Calculations on Sn3Si2Ge [I-4m2] with GFN1-xTB (tight binding) yield a transverse sound velocity v_t of the polycrystalline aggregate of 2.109 km s⁻¹ and a Debye temperature from elastic constants of 233.3 K.
Calculations on ordered BeZn0.5Cd0.5Se1.5Te0.5 [No. 25] with DFT-PBE (remark: doubtful) yield a harmonic average of the effective mass of holes over crystal directions of 0.532 m₀.
With rigid-ion Morse (force field), we obtain for a (11-20)-oriented surface of aluminum(III) oxide [No. 160] (9.1 Å film) a surface energy γ of 2.47 J m-2. Experiment gives Al2O3 (phase not stated) a mean surface energy of 0.905 J/m² (polycrystal).
Calculations on CaMgRh4O8 [No. 216] with DFT-PBEsol yield a ΔE_f of -1.32 eV/atom.
Calculations on neutral lithium in an interstitial position (Li_i) in TiSn2Se6 [No. 148] (36-atom cell) with DFT-PBE yield a DOS near E_F (about ±0.4 eV) of 0.407 states/eV per atom.
With HSE06@PBE, we obtain for a substitutional selenium impurity at the sulfur site (SeS) (site 4 of 4) in 8H-zinc monosulfide [No. 186] (1 in 24) a theoretical widest band gap in the vicinity of the Fermi level of 3.057 eV and a theoretical electronic gap between occupied and empty levels of 3.057 eV. As measured, undoped ZnS (8H, P63mc) has a band gap of 3.83 eV.
Calculations on Sr2Li2AlSn [P63mc] with LAK (remark: doubtful: it includes the strain energy of another functional's geometry) yield a ΔE_f of -0.28 eV/atom.
With DFT-r2SCAN, we obtain for a substitutional bismuth impurity at the vanadium site (Bi_V) in VCr2O6 [No. 136] (1 in 4) a total spin moment m_s of the cell of 20 μB and a maximum local spin moment of 2.482 μB.
Calculations on indium(II) sulfide [No. 194] with r2SCAN+D3(BJ) yield an average volume per atom of 26.5 A^3/atom. Experimentally, InS (Pnnm) has a volume of 23.29 Å³/atom (diffraction).
With PET-OMAD-S (machine-learned potential), we obtain for Ga3As2Sb [No. 156] a ΔE_f of -0.22 eV/atom.
With DFT-PBEsol, we obtain for In2GaAl3P3As3 [No. 8] an average volume per atom of 23.2 A^3/atom.
With PBE+D3, we obtain for Cd3F2Br4 [No. 139] a ΔE_f of -1.26 eV/atom.